First-principles data

Compound; Space group; Case; Functional; Remark; Calculated energy band gap [eV]; lab value
Bi2OS2; C2/m; sheet, 1 layer; HISS+SOC; -; 2.48; bulk Bi2OS2 (tetragonal layered, CeOBiS2 type, P4/nmm): band gap = 0.99 eV (powder, diffuse reflectance)
Ca3PBr2Cl; P4/mmm, #123; -; hybrid DFT (HSE06); -; 2.61; -
Zn2Ca2Sr; -; (100)-cut slab, ≈9-Å-thick layer with the outermost Ca substituted by Li, indices in the ordered crystal's lattice basis; hybrid DFT (HSE06); -; 0.00; -
3R-WS2; R3m; -; HSE06+D3(BJ); -; 1.59; optical gap = 2.07 eV (3R)
In3Pd2Hf3; P-62m, #189; -; DFT (PBEsol); -; 0.00; -
Ni3CoCr12Nb4Ta4; C2/m, #12; -; hybrid DFT (HSE06); -; 0.00; -
AgSbTe; C2/m, #12; -; HSEsol+SOC; doubtful: this method may have relaxed the cell to another structure than the given one; 0.00; -
ZnBaO2; P3_121, #152; -; LDA+U; -; 2.42; -